When Mo$_{2}$Be$_{10}$C$_{7}$ (P$\bar{3}$m1, No. 164) is calculated with r²SCAN, the E$_{f}$ is -0.26 eV atom⁻¹.
When NbSiAs (P4/nmm) is calculated with r²SCAN, the volume is 16.2 Å^3/atom. When NbSiAs (P4/nmm) is measured, the volume is 16.04 Å³/atom (diffraction).
We ran PBEsol+DMFT at 600 K on tetragonal spinel MnV$_{2}$O$_{4}$ (I4$_{1}$/a, No. 88) (double counting: following, kelvin: 600) and found that its DMFT magnetic-ion character of the band-edge states (lesser of the two edge values, 0 if there is no gap or a broad band defines it) is 86 % and its average long-lived magnetic moment of the Mn atoms from DMFT is 4.8 μ_B.
We ran r²SCAN+D4 on CHN$_{2}$Se$_{2}$ (P2$_{1}$/m, No. 11) and found that its volume is 16.3 Å^3/atom.
We ran r²SCAN on Cs$_{4}$Cu$_{4}$S$_{5}$ (Cmmm, No. 65) and found that its volume is 26.9 Å^3/atom.
When Mg$_{4}$Ni$_{2}$SiO$_{8}$ (I4/mmm, No. 139) is calculated with r²SCAN+U, the formation energy with respect to competing phases is 40 meV per atom.
When BaAs2O6 (Fd-3m) is calculated with r²SCAN, the volume is 11.9 Å^3/atom.
We ran r²SCAN on Np2Ru2Sn (P4/mbm) and found that its E$_{f}$ is -0.39 eV atom⁻¹.